Calculated properties

## baryte (barium sulphate)
r²SCAN results
volume: 14.5 Å³/atom
expt.: volume 14.46 Å³/atom (diffraction)

## Cu$_4$Pt$_5$Ti in No. 65
r²SCAN results
volume: 13.7 Å³/atom

## In$_3$Sb$_2$ in No. 164
r2SCAN+rVV10 results
volume: 27.9 Å³/atom

## LaPaO4 in Pbcm
r²SCAN results
volume: 15.2 Å³/atom

## ordered inverse spinel dizinc stannate in No. 91
HSE results
volume: 11.6 Å³/atom

## Zr4SiC2 in Cmcm
r²SCAN results
volume: 16.2 Å³/atom

## NASICON-type NTP
HSE results
volume: 12.7 Å³/atom

## CsGaPo$_2$ in No. 140
HSE results
volume: 40.9 Å³/atom

## C$_4$MgOSi$_4$ in No. 156
r2SCAN+rVV10 results
volume: 10.2 Å³/atom

## La$_2$O$_4$Sr in No. 122
r²SCAN results
volume: 15.3 Å³/atom

## B$_4$Ga$_2$Ti$_3$ in No. 187
r²SCAN results
volume: 11.6 Å³/atom

## Hf$_2$Os$_2$Pt$_2$Ti in No. 139
r²SCAN results
volume: 16.5 Å³/atom

## F$_8$Ni$_5$O in No. 12
r2SCAN+U results
volume: 11.2 Å³/atom

## Ca$_2$LiS$_3$SeY in No. 62
r²SCAN results
volume: 23.0 Å³/atom

## Cu$_2$OTi$_2$ in No. 164
r²SCAN results
volume: 12.3 Å³/atom

## CaCu$_3$O$_4$ in No. 223
HSE results
volume: 10.8 Å³/atom

## Bi$_2$CaS$_4$ in No. 166
r2SCAN+rVV10 results
volume: 25.4 Å³/atom

## O$_{25}$SnV$_9$ in No. 2
r2SCAN+U results
volume: 12.5 Å³/atom

## Fe$_2$GeMn in No. 11
r²SCAN results
volume: 12.8 Å³/atom

## Ta2W9As in P4/nmm
GGA-PBEsol results
volume: 15.9 Å³/atom

## manganese disilicide in No. 64
r²SCAN results
volume: 13.0 Å³/atom

## InGa3Sb2As2 in P21
r2SCAN+rVV10 results
volume: 26.7 Å³/atom

## B$_4$Sc$_2$Tl$_2$Zr in No. 164
r²SCAN results
volume: 14.7 Å³/atom

## Mo$_2$O$_6$W in No. 136
r2SCAN+U results
volume: 11.9 Å³/atom